Crystal, Space group, System, Theory, Remark, Highest optical phonon frequency at Γ [cm-1], measured
Ba4BiTe2Br, "I4/mmm, No. 139", -, r2SCAN, without LO-TO splitting, 102, -
HfNbTi2N2, Pm, -, PBEsol, without LO-TO splitting, 601, -
AlAs, -, under biaxial strain of -0.75% in the (110) plane, r2SCAN, without LO-TO splitting, 364, "unstrained AlAs (zinc blende, F-43m): highest zone-centre phonon 363 cm⁻¹ (Raman)"
NaBaTi2O6, "P4/mmm, No. 123", -, PBEsol, without LO-TO splitting, 713, -
ordered CsK0.5Rb0.5PtC2, "Cm, No. 8", under biaxial strain of -3% in the (010) plane, PET-OMat-S (machine-learned potential), without LO-TO splitting, 1905, -
Hg3ZnSe2Te2, Amm2, on the lattice of Cd3ZnSe2Te2, r2SCAN, without LO-TO splitting, 171, -
L10 TaIr, -, uniaxial [100] strain of +0.5%, PBEsol, without LO-TO splitting, 178, -
ordered In0.6Ga0.4P0.8As0.2, "Imm2, No. 44", "(001) biaxial strain, ε∥ = -1.5%, ε⊥ = 0", HSE06, without LO-TO splitting, 369, -
ScSi2, "Cmcm, No. 63", -, HSE06, without LO-TO splitting, 451, -
Hg4SSeTe2, P3m1, -, Stillinger-Weber (force field), without LO-TO splitting, 324, -
Mg2ZrO4, "C2/m, No. 12", -, r2SCAN, without LO-TO splitting, 726, -
ScAlCO, "P63mc, No. 186", uniaxial [1-100] strain of +0.8%, r2SCAN, without LO-TO splitting, 830, -
SrO2, "Cmcm, No. 63", -, PBEsol, without LO-TO splitting, 900, "SrO2 (I4/mmm): highest zone-centre phonon 865 cm⁻¹ (powder, Raman)"
YSc3In2N6, "P3m1, No. 156", under biaxial strain of +1.5% in the (10-10) plane, HISS, without LO-TO splitting, 675, -
NbMoSi, "Ima2, No. 46", -, PET-MAD-S 1.6 (machine-learned potential), without LO-TO splitting, 418, -
AlNb4, "C2/m, No. 12", -, HSEsol, without LO-TO splitting, 288, -